Calculated properties

Crystal, Space group, System, Method, Remark, Result, measured
Hf3Co4Al, R-3m, on the lattice of Hf3Ru4Al, v2-sregTM, -, density of states within about 0.2 eV of the Fermi level 0.306 states/eV per atom; spin polarisation near the Fermi level 91.05 %; largest spin moment on one atom 1.178 μB, -
CsNpCuS3, Cmcm, -, CHGNet 0.3.0 (machine-learned potential), -, volume 26 Å³/atom, "volume 25.55 Å³/atom (100 K, diffraction)"
Ge3Se, Cmcm, -, HSE06 hybrid DFT, -, volume 20 Å³/atom, -
MoPt3Cu2, P4/mmm, -1% biaxial strain in the (001) plane, DFT (PBEsol), -, "energy relative to the unstrained cell 2.899 meV/atom; mean in-plane stress, positive in tension -3.292 GPa", -
TlGaCl6, C2, -, TM, -, onset of strong absorption (10 per μm) 3.143 eV; reflectance at 589 nm 13.10 %; refractive index at 589 nm 2.135; extinction coefficient at 589 nm 0.000; refractive index at 193 nm 1.948; extinction coefficient at 193 nm 0.228, -
TiZn2Al5, C2/m, -2% biaxial strain in the (010) plane, r2SCAN meta-GGA, -, longest distance from Al to its first shell of neighbours 3.037 Å; strain normal to the (010) plane 1.161 %, -
La3Ru2Si3, C2/m, -, HSE06 hybrid DFT, -, density of states within about 0.2 eV of the Fermi level 0.287 states/eV per atom, -
SrBi2O6, P-31m, -, r2SCAN meta-GGA, -, volume 16 Å³/atom, volume 15.77 Å³/atom (diffraction)
Rb2CdTiO4, I-4, -, DFT (PBEsol), doubtful, hole mass (harmonic mean over directions) 3.447 m_e, -
CoCuSb3, P6_3mc, -, MACE-MPA-0 (machine-learned potential), -, bulk modulus 86 GPa, -
Sn4Se3Te, Pm, -, HLE17, -, hole mass (harmonic mean over directions) 0.413 m_e, -
ZrSPo, Pnma, -, rVV10, -, volume 29 Å³/atom, -
Fe5Co3NiPd, Cm, -0.75% uniaxial strain along [010], DFT (PBEsol), -, "density of states within about 0.2 eV of the Fermi level 0.826 states/eV per atom; spin polarisation near the Fermi level -62.83 %; largest spin moment on one atom 2.762 μB; energy relative to the unstrained cell 0.395 meV/atom; uniaxial stress, positive in tension -1.263 GPa", -
Na2UO4, Pbam, -, HSE06 hybrid DFT, -, calculated band gap 3.9 eV, -
TiCr2S6, C2/m, +0.75% uniaxial strain along [010], HSE06 hybrid DFT, -, density of states within about 0.2 eV of the Fermi level 0.311 states/eV per atom; spin polarisation near the Fermi level 37.64 %; largest spin moment on one atom 2.816 μB, -
SrCaRu2O6, P4/mmm, -, WC, -, magnetic moment 0.4 μB/atom, -
Ag3Cu3Sn2, R3m, at 6 GPa, DFT (PBEsol), -, volume 15 Å³/atom, -
BiTaO4, P2/c, on the lattice of InTaO4, r2SCAN meta-GGA, -, calculated smallest direct gap 2.826 eV, "unstrained BiTaO4 (P-1): band gap 3.06 eV (powder, UV-vis diffuse reflectance)"
TiV2TaSi4, Pmm2, -, BEEF-vdW, doubtful: it includes the strain energy of another functional's geometry, formation energy -0.3 eV/atom, -
Sn3S5Te, P31m, -, r²SCAN+D3(BJ), -, electron effective mass 0.40 m_e, -
KMoBr6, R-3m, -, HSE06 hybrid DFT, doubtful: it relaxed to a cell whose proportions differ from the given one's by over 8%, volume 37 Å³/atom, -
YRu2Cd3, P6/mmm, at 15 GPa, HISS, -, volume 18 Å³/atom, -
MnAsS4, C2/m, spins parallel, OFR2, -, largest spin moment on one atom 2.547 μB, -
W3SeS, Cmcm, -, GFN1-xTB (tight binding), -, lowest optical phonon at the zone centre (negative if imaginary) 55.31 cm⁻¹, -